- triclinic In$_3$TlH$_4$Te$_4$ (P1): HSE06+D3(BJ) theoretical energy gap 1.41 eV
- monoclinic Zn$_2$Mg$_2$Se$_3$Te (Cm): B1WC theoretical energy gap 1.30 eV
- Cd4S2SeTe (P4mm): HSE06 hybrid DFT theoretical energy gap 0.00 eV
- monoclinic ZnSiP$_2$ (Cm): DD-r2SCANH theoretical energy gap 1.10 eV; vs experiment: ZnSiP2 (chalcopyrite, I-42d): band gap 2.1 eV (earlier experiments on single crystals)
- scheelite-type YAsO$_4$: r2SCANh theoretical energy gap 6.02 eV
- rhombohedral BaNa$_4$P$_2$ (R$\bar{3}$m), with the lattice vectors of Na$_4$BaAs$_2$: MVS theoretical energy gap 1.63 eV
- orthorhombic TaNbB$_2$ (Pmc2$_1$): HISS theoretical energy gap 0.00 eV
- NaAlPH (P63mc), at 2.5 GPa: r2SCAN0 theoretical energy gap 3.99 eV
- MoVFeAl (P4mm), on the lattice of MoMnFeAl: PBEsol+DMFT theoretical energy gap 0.00 eV
- tetragonal Zn$_4$MgSe$_5$ (I$\bar{4}$m2): HSE06 hybrid DFT theoretical energy gap 2.60 eV
- rock-salt PbSe, uniaxially strained by -3.6% along [111], zero transverse strain: B3LYP theoretical energy gap 1.12 eV; vs experiment: unstrained PbSe (rocksalt, Fm-3m): band gap 0.26 eV (direct)
- trigonal Ru$_2$BaO$_6$ (P$\bar{3}$1m), with the lattice vectors of CaRu$_2$O$_6$: HSE06 hybrid DFT theoretical energy gap 0.00 eV
- monoclinic Ga$_4$In$_2$AuAgLa$_2$ (C2): r2SCAN meta-GGA theoretical energy gap 0.00 eV
- tetragonal VAgMgO$_4$ (I$\bar{4}$): DD-RSH-CAM theoretical energy gap 5.52 eV
- cubic VAlO$_4$ (F$\bar{4}$3m): BLYP theoretical energy gap 3.27 eV
- Ga3Al2P2N3 (R3m): HSE06 hybrid DFT theoretical energy gap 0.00 eV